Computed values

With DFT (LDA), we obtain for FeSbO4 [I41md] (no spin) (remark: doubtful: it includes the strain energy of another functional's geometry) an energy relative to the ferromagnetically initialized state of 100.9 meV per Fe atom. With PET-MAD-S 1.6 (machine-learned potential), we obtain for NbAuAl [P63/mmc] a formation energy per atom of -0.33 eV per atom. With MACE-MPA-0 (machine-learned potential), we obtain for cubic LiHfIrSi [F-43m] a formation energy per atom of -0.79 eV per atom. Calculations on orthorhombic Co2PtPd [Pmmm] with DFT (LDA) (remark: without LO-TO splitting) yield a highest Γ-point phonon frequency of 242 1/cm. Calculations on monoclinic Nb2Sn3S10 [C2/m] ([010], [100] shear strain component = +4.5%) with r2SCAN+D3(BJ) (remark: doubtful) yield a reciprocal of the direction-averaged inverse hole effective mass of 1.008 m_e. Calculations on tetragonal Sc3CoPt2 [P4/mmm] (at 12 GPa) with DFT-r2SCAN (remark: doubtful) yield a maximum local spin moment of 1.379 Bohr magnetons. Calculations on C20H16Cl4Cu4P4 [P-1] with HSE06+D3(BJ) yield a lowest zone-center optical phonon frequency (negative if imaginary) of 29.44 1/cm. With DFT-r2SCAN, we obtain for V2In3O9 [P21] a magnetic moment per atom of 0.07 μB/atom. Calculations on tetragonal VMnPd6 [P4/mmm] with DFT (LDA) yield a magnetic moment per atom of 0.58 μB/atom. With r2SCAN0, we obtain for triclinic C10H12N2O8S2 [P-1] a calculated energy band gap of 6.14 eV. With DFT-PBEsol, we obtain for CuRhAl4 [Cmmm] a DOS within ~0.2 eV of EF of 0.118 states/eV per atom. With DFT-PBEsol, we obtain for tetragonal Zr4MoN4 [I4/m] ((001) in-plane biaxial strain of -0.75%) an atomic volume of 12.3 A^3/atom. With PET-OMat-S (machine-learned potential), we obtain for Pb8S5Se3 [Cm] (Cm order with 50% unlike pairs) an energy per atom referenced to the Cm-ordered phase with 42% unlike pairs of 0.316 meV per atom. With DFT-r2SCAN, we obtain for orthorhombic La2MoO6 [Ccce] a calculated minimum direct energy gap of 3.090 eV. Measurements on La2MoO6 (I-42m) find a band gap of 3.65 eV (powder, absorption edge from reflection spectrum). With OFR2, we obtain for Nb2InO6 [C2/m] (remark: doubtful: it includes the strain energy of another functional's geometry) a formation energy per atom of -2.40 eV per atom. Calculations on rhombohedral Ba2PdSe [R-3m] with DFT-HSE06 yield a lattice constant a of 4.640 angstrom, a c of 23.10 angstrom, a ρ of 5.321 g/cm³ and a mean nearest-neighbour (NN) spacing of 3.298 angstrom. Calculations on tetragonal SrCuSn2Ge [I4mm] with DFT-r2SCAN yield an atomic volume of 23.7 A^3/atom. Calculations on Cu4In2Al2S6TeSe [P1] with DFT-PBEsol yield a conduction-band effective mass of 0.12 m_e. With DFT-PBEsol, we obtain for UCu2P2 [P-3m1] (+2.25% biaxial strain in the (10-10) plane) a c of 6.454 angstrom, a ρ of 8.548 g/cm³, a mean nearest-neighbour (NN) spacing of 2.408 angstrom, a minimum distance from Cu to its nearest neighbors of 2.319 angstrom, a maximum distance from Cu to its first-shell neighbors of 2.402 angstrom and an out-of-plane strain normal to (10-10) of -1.772 %. Calculations on hexagonal scandium phosphide [P6_3/mmc] with LDA+U yield a DOS within ~0.2 eV of EF of 0.183 states/eV per atom and a Fermi-surface average of vF of 5.013 10⁵ m/s. Calculations on cubic In3GaO [Pm-3m] with DFT-r2SCAN yield a formation energy per atom of -0.16 eV per atom. With DFT-HSE06, we obtain for BaMgAgGa [R3m] (remark: doubtful: it includes the strain energy of another functional's geometry) a formation energy per atom of -0.28 eV per atom. With DFT-r2SCAN, we obtain for Zr2Ni4GaSb [P-3m1] (+2% uniaxial strain along [1-100], other dimensions held) a DOS within ~0.2 eV of EF of 0.518 states/eV per atom, a strain energy of 4.999 meV per atom and an applied uniaxial stress (σ > 0 for tension) of 5.134 GPa. Calculations on beta-germanium telluride with DFT-r2SCAN yield a lattice constant a of 5.975 angstrom, a ρ of 6.236 g/cm³, a mean nearest-neighbour (NN) spacing of 2.987 angstrom, a minimum distance from Ge to its nearest neighbors of 2.987 angstrom and a maximum distance from Ge to its first-shell neighbors of 2.987 angstrom. In experiments on it, a = 5.986 Å (diffraction) and the density is 6.16 g/cm³ (cubic, 298 K).